Calculations on Ag2InGaTe4 (Ama2) (under biaxial strain of +1% in the (001) plane) with PET-OMAD-S (machine-learned potential) yield a volume of 32.0 Å³ per atom.
Calculations on NiMn (P4/mmm) with DFT-PBEsol (remark: doubtful: the run may have ended in a false, metastable or unconverged electronic or spin state) yield a formation energy of -0.09 eV per atom.
Calculations on CaMg4Y (P-6m2) (+0.8% biaxial strain in the (0001) plane) with DFT-PBE (remark: doubtful: it includes the strain energy of another functional's geometry) yield an energy relative to the unstrained cell of -0.999 meV/atom.
With rigid-ion Morse (force field), we obtain for rutile (titanium(IV) oxide) (+3% (100) biaxial strain, out-of-plane dimension fixed) (remark: without LO-TO splitting) a highest zone-center phonon frequency of 814 cm⁻¹. Measurements on unstrained TiO2 (rutile, P42/mnm) find a highest zone-centre phonon of 826 cm⁻¹ (single crystal, B2g mode).
With PBEsol+D3(BJ), we obtain for MgCuPBr (P4/mmm) (remark: doubtful: it includes the strain energy of another functional's geometry) a formation energy of -0.30 eV per atom.
Calculations on InAg3Li4S4 (P-43m) with DFT (LDA) yield a hole mass (harmonic mean over directions) of 1.215 m_e.
Calculations on breithauptite (nickel monoantimonide) (P6_3/mmc) (+1% uniaxial deformation along [0001]) with DFT (r2SCAN) yield a lattice constant a of 3.916 Å, a lattice constant c of 5.181 Å, a density of 8.711 g/cm³, a mean distance to the nearest neighbour of 2.598 Å, a shortest distance from Sb to its first shell of neighbours of 2.605 Å and a longest distance from Sb to its first shell of neighbours of 2.605 Å. Experiment gives unstrained NiSb (NiAs type, P63/mmc) a = 3.95 Å. Experiment gives unstrained NiSb (hexagonal, P63/mmc) a density of 8.23 g/cm³.
With DFT-PBEsol, we obtain for L12 Fe3Ni (Pm-3m) (under an applied pressure of 3 GPa) a net magnetic moment of 2.10 μB per atom.
With RPBE, we obtain for Co3Fe (Pm-3m) a net magnetic moment of 1.90 μB per atom.
Calculations on FePO4 (Cmcm) (+1% biaxial strain in the (001) plane) with DFT-PBEsol (remark: doubtful: the average over energy may be far from the value at the Fermi level itself, and can even change the other way) yield a density of states within about 0.4 eV of the Fermi level of 0.245 states/eV per atom and a spin polarisation near the Fermi level of -13.98 %.
With hybrid DFT (HSE06), we obtain for KLaZrTiO6 (P2/m) (under an applied pressure of 4.5 GPa) a calculated smallest direct gap of 4.003 eV.
With DFT-PBEsol, we obtain for Pb4SSe2Te (C2/m) (+2% uniaxial strain along [010]) a volume of 29.1 Å³ per atom.
Calculations on SrRuO3 (I4/mcm) (+1% uniaxial strain along [001]) with DFT-PBE yield a volume of 12.5 Å³ per atom. In experiments on unstrained SrRuO3 (Pnma), the volume is 12.08 Å³/atom (diffraction).
With LAK, we obtain for V2MnFe (P4/mmm) (remark: doubtful: it includes the strain energy of another functional's geometry) a formation energy of 0.04 eV per atom.
Calculations on ordered W0.875Mo0.125 (P-4m2) with DFT-PBE yield a formation energy of 0.09 eV per atom.
With DFT (LDA), we obtain for Mo2TiS6 (C2/m) a volume of 16.7 Å³ per atom.
Calculations on CSi2O6 (C222) with DFT-PBEsol yield a volume of 11.6 Å³ per atom.
Calculations on cubic perovskite caesium magnesium fluoride with DFT (r2SCAN) yield a hole mass (harmonic mean over directions) of 1.342 m_e.
With DFT-PBEsol, we obtain for Co2Cu3 (R-3m) (+3% biaxial strain in the (0001) plane) a density of states within about 0.2 eV of the Fermi level of 0.949 states/eV per atom, a spin polarisation near the Fermi level of -63.99 %, a largest spin moment on one atom of 1.559 μB, an energy relative to the unstrained cell of 22.59 meV/atom and a mean in-plane stress, positive in tension of 10.51 GPa.
With MS2, we obtain for HfRuN2 (P-6m2) (using the HfZrN2 cell parameters) (remark: doubtful) a mean Fermi velocity of 2.427 10⁵ m/s.
Calculations on NbMoRuCo (Pmmm) (under biaxial strain of -2.4% in the (001) plane) with MACE-MPA-0 (machine-learned potential) yield a volume of 14.3 Å³ per atom.
With PET-OMat-S (machine-learned potential), we obtain for RuAuGe2 (Pmn2_1) a volume of 16.9 Å³ per atom.
With PBE+SOC, we obtain for InAuSb2 (P3m1) (using the InGaSb2 cell parameters) (remark: doubtful) a mean Fermi velocity of 4.156 10⁵ m/s.
With DFT-PBEsol, we obtain for VNbO4 (Cm) a formation energy of -2.53 eV per atom.